Computed values

With PBEsol, we obtain for the (111) surface of Cu2O [Pn-3m] (9.8 Å film) an ionization energy of 4.85 eV. In the lab, it shows an ionisation energy of 5.78 eV ((111) face, 90 K, 6 eV laser photoemission).
Calculations on an Ag_Zn center in ZnMg2S3 [Immm, No. 71] (1/5 substitution) with MACE-MPA-0 (machine-learned potential) yield a substitutional energy of 1.36 eV.
With revPBE, we obtain for a (0 1 0)-oriented MnNa2Cl4 surface [Pbam, No. 55] (11.7 Å slab) an ionization energy of 5.26 eV.
Calculations on 2H-AlN with HSE06@PBE yield a calculated largest gap near E_F of 5.726 eV and a calculated E_LUMO − E_HOMO of 5.726 eV. Experiment gives it a band gap of 6.3 eV (hexagonal).
Calculations on the (110) surface of TiMoRe2 [Fm-3m] (8.8 Å film) with PBEsol yield a vacuum work function of 4.39 eV.
With LDA, we obtain for a (1 0 0)-oriented ordered Cd0.8Zn0.2Te surface [Imm2, No. 44] (6.9 Å slab) a conduction band minimum below the vacuum level of 3.84 eV.
With PBE, we obtain for a B_C center in Si4C3Ge [P-43m, No. 215] (1/12 substitution) a unit-cell edge length a of 4.712 Å, a ⟨d⟩ from the doped site to its 4 NNs of 2.073 Å and a relative change in volume per atom of 0.839 %.
Calculations on SnHfS2Se2 [Pm, No. 6] with PBE+D3(BJ) yield a volume per atom of 23.8 Å³ per atom.
Calculations on HfZrO4 [Pban] with PBE (remark: doubtful) yield an average bond length from Zr to its 4 closest atoms of 2.087 Å.
Calculations on a (1 0 0)-oriented SnSb surface [I-4m2, No. 119] (11.9 Å slab) with PBEsol yield a γ_surf of 0.34 J m⁻².
With SevenNet-l3i5 (machine-learned potential), we obtain for Pt2Pd4GeSi2 [Amm2] a Voigt–Reuss–Hill shear modulus of 31.40 GPa, an isotropic Young's modulus in the Voigt–Reuss–Hill (VRH) scheme of 88.72 GPa, a ν_VRH of 0.413, a polycrystalline longitudinal sound velocity of 4.267 km/s, an aggregate shear-wave velocity V_S of 1.646 km/s and a θ_D from the mean sound velocity of 225.1 K.
Calculations on Au3Be4Cd [R3, No. 146] with PBEsol yield a D(E) averaged from about 0.4 eV below to about 0.4 eV above E_F of 0.194 states/eV per atom.